formula & system & theory & result & experiment \\
\hline
cubic FeGe & - & PBEsol & atomic volume 12.1 Å3/atom & volume 12.89 Å³/atom (diffraction) \\
Ti2VSn & (110) film, about 12 Å thick (on the ordered crystal's own axes), with Pb for the outermost Sn & LDA & N(E) within ~0.2 eV of E$_{F}$ 1.198 states/eV per atom; spin polarization around the Fermi energy -0.69 %; largest atomic spin magnetic moment 0.046 Bohr magnetons & - \\